K₃ClBr₂ (P3m1, trigonal), P3m1-type order, 12% pairs of dissimilar atoms by PET-OMAD-S (machine-learned potential) -> volume 34 Å³ per atom
InCu3O2 (R-3m) by WC -> volume 15 Å³ per atom
dyscrasite (Ag₃Sb) (Pmm2, orthorhombic), under uniaxial strain of +0.8% in the [100] direction by DFT (r2SCAN) -> volume 20 Å³ per atom; vs experiment: unstrained Ag3Sb (Pmm2): volume = 18.93 Å³/atom (diffraction)
In₃Ga₂AlAs₆ (C222, orthorhombic) by DFT-PBEsol -> volume 25 Å³ per atom
NbCrN (P4/nmm, tetragonal), under biaxial strain of -1.5% in the (001) plane by DFT (r2SCAN) -> volume 11 Å³ per atom; vs experiment: unstrained NbCrN (P4/nmm): volume = 11.36 Å³/atom (diffraction)
VWSi₄ (C2/m, monoclinic) by DFT-PBE -> volume 13 Å³ per atom
silicon carbide (P6₃/mmc, hexagonal), under uniaxial strain of -1% in the [112̄0] direction by CHGNet 0.3.0 (machine-learned potential) -> volume 8 Å³ per atom; vs experiment: unstrained SiC (27-layer polytype, R3m): volume = 10.34 Å³/atom (diffraction)
RhAuPb₄ (I422, tetragonal), under biaxial strain of -1% in the (001) plane by DFT-PBE -> volume 24 Å³ per atom
YBr (P-3m1) by vdW-DF-cx -> volume 30 Å³ per atom
ordered ZrS₁.₅Te₀.₅ (Pmn2₁, orthorhombic), under biaxial strain of -3% in the (010) plane by rev-vdW-DF2 -> volume 24 Å³ per atom
TaTi₂Al₆ (C222, orthorhombic) by EAM (force field) -> volume 18 Å³ per atom
CaMnAsBr (Pmm2, orthorhombic) by MACE-MPA-0 (machine-learned potential) (remark: not the ground state) -> volume 26 Å³ per atom
Ga4P2AsSb (Pmm2), -2% biaxial strain in the (100) plane by GFN1-xTB (tight binding) -> volume 24 Å³ per atom
fluorite titania (Fm3̄m, cubic) by PET-OMAD-S (machine-learned potential) -> volume 9 Å³ per atom; vs experiment: TiO2 (P42/mnm): volume = 10.41 Å³/atom (diffraction)
NaLiTaNbO₆ (C2, monoclinic), under uniaxial strain of -1% in the [001] direction by PET-OMAD-S (machine-learned potential) -> volume 13 Å³ per atom
Cu₂InGaO₄ (P3̄m1, trigonal) by DFT (r2SCAN) -> volume 12 Å³ per atom
YIn₃Ga₂N₆ (P3m1, trigonal) by DFT-PBEsol -> volume 12 Å³ per atom
PbSi₃O₈ (Cmmm, orthorhombic) by MACE-MPA-0 (machine-learned potential) -> volume 10 Å³ per atom
BaSrGd₄O₈ (Pmc2₁, orthorhombic) by PBE+U -> volume 16 Å³ per atom
BiIn₂GaSe₆ (R3, rhombohedral) by DFT-PBE -> volume 27 Å³ per atom
ordered Mg₀.₅Zn₀.₅O (R3m, rhombohedral), under biaxial strain of +1.6% in the (0001) plane by PBE+D3 -> volume 13 Å³ per atom
Cd4ZnO5 (R-3m), -0.8% biaxial strain in the (0001) plane by PET-OMAD-S (machine-learned potential) -> volume 12 Å³ per atom
silver gallium telluride (I4̄2d, tetragonal) by DFT (LDA) -> volume 29 Å³ per atom; vs experiment: volume = 29.51 Å³/atom (diffraction)
ordered Ge₀.₅Si₂.₅N₄ (Pm, monoclinic), under uniaxial strain of +1.5% in the [010] direction by GFN1-xTB (tight binding) -> volume 12 Å³ per atom